Simulation summary

DSH run on hexagonal WO3 [P6/mmm] finished: theoretical largest eigenvalue gap in the neighborhood of the Fermi level = 2.136 eV, theoretical HOMO-LUMO energy gap ΔEHL = 2.136 eV; vs experimental value: WO3 (hexagonal, P6/mmm): band gap 2.74 eV (nanostructure, UV-vis diffuse reflectance)
PBE0 run on Cu2CsCl2I [#11], neutral chlorine self-interstitial (Cl_i), 24-atom cell finished: theoretical largest eigenvalue gap in the neighborhood of the Fermi level = 2.616 eV, theoretical HOMO-LUMO energy gap ΔEHL = 1.018 eV, M_tot per cell = 1 μ_B, largest atomic spin magnetic moment = 0.345 μ_B